Computed values

Co3Al2Ge2 in Immm, no. 71, (100) biaxial strain, ε = +1% | CHGNet 0.3.0 (machine-learned potential) (remark: without LO-TO splitting) | highest optical phonon frequency at Γ 263 1/cm
Sc2TeS in R3m, no. 160, (11-20) biaxial strain, ε = -1% | r²SCAN (remark: doubtful: the average over energy may be far from the value at the Fermi level itself, and can even change the other way) | density of states within about 0.2 eV of the Fermi energy 0.206 states/eV per atom
ZnAlPS in R3m, no. 160 | r²SCAN | length of lattice vector a 3.843 angstrom | unit-cell edge length c 18.75 angstrom | mass density 3.228 g/cm3 | mean distance to the closest neighbouring atom 2.317 angstrom
SOBr2 in P21/m, no. 11 | r2SCAN+D3(BJ)-ATM | lowest Γ-point phonon frequency excluding acoustic modes (imaginary reported as negative) 29.23 1/cm | orientationally averaged electronic relative permittivity εr,∞ 3.643 | direction-averaged n(0) 1.909
GePb9 in R3m | r²SCAN | mass density 8.047 g/cm3 | mean distance to the closest neighbouring atom 2.927 angstrom | length of lattice vector a 4.822 angstrom | unit-cell edge length c 59.56 angstrom | average of the 4 shortest interatomic distances from the Pb site 2.976 angstrom
cubic Hf3N4 in I-43d, +1.5% uniaxial strain along [110] | PET-MAD-S 1.6 (machine-learned potential) | lowest Γ-point phonon frequency excluding acoustic modes (imaginary reported as negative) 82.09 1/cm
CoPtCu10 in C2/m | TM | magnetization M 0.13 Bohr magnetons per atom
YCoSi2 in Cmcm | rVV10 | cell volume per atom 16.3 Å³ per atom
CdNi2AuN in P4/mmm, no. 123 | PET-OMat-S (machine-learned potential) | cell volume per atom 13.5 Å³ per atom
platinum monogermanide in P213, no. 198 | vdW-DF-cx | cell volume per atom 16.4 Å³ per atom; vs experiment: PtGe (Pnma): volume 16.14 Å³/atom (diffraction)
KNaIn2Si2 in P4mm, no. 99 | r²SCAN | length of lattice vector a 4.505 angstrom | unit-cell edge length c 7.896 angstrom | mass density 3.604 g/cm3 | mean distance to the closest neighbouring atom 2.988 angstrom
FeRh4Ge3 in P4/mmm, no. 123, keeping the FeCo4Ge3 lattice | r²SCAN | magnetization M 0.48 Bohr magnetons per atom